RbKMgSnS4 (I222), (110) surface
functional: r2SCAN meta-GGA
VBM depth below vacuum: 3.98 eV

ZnBe4Se5 (P21), (30-4) surface
functional: r2SCAN+rVV10
VBM depth below vacuum: 6.26 eV

BeP2O6 (C2/m), (110) surface
functional: r2SCAN+rVV10
VBM depth below vacuum: 8.91 eV

BiBa4LiTe3 (Pnma), (102) facet
functional: r2SCAN+rVV10
VBM depth below vacuum: 3.68 eV

Ti2Si2O7 (C2/m), (110) facet
functional: r2SCAN meta-GGA
VBM depth below vacuum: 4.50 eV

beta-Y2Si2O7 (C2/m), (110) surface
functional: r2SCAN meta-GGA
VBM depth below vacuum: 6.51 eV

Zn2SrP2 (P-3m1), (10-11) facet
functional: r2SCAN meta-GGA
VBM depth below vacuum: 3.74 eV
lab value: Zn2SrP2 (P-3m1): ionisation energy 5 eV (powder, photoelectron yield spectroscopy)

sinhalite (AlMgBO4), (010) facet
functional: r2SCAN+rVV10
VBM depth below vacuum: 5.11 eV